- alpha-IrV, uniaxial strain ε = +2.4% along [010]: HSE06 volume 14 Å³ per atom [measured: unstrained IrV (Cmmm): volume = 13.67 Å³/atom (diffraction)]
- In2CO (space group R-3m): MACE-MPA-0 (machine-learned potential) volume 15 Å³ per atom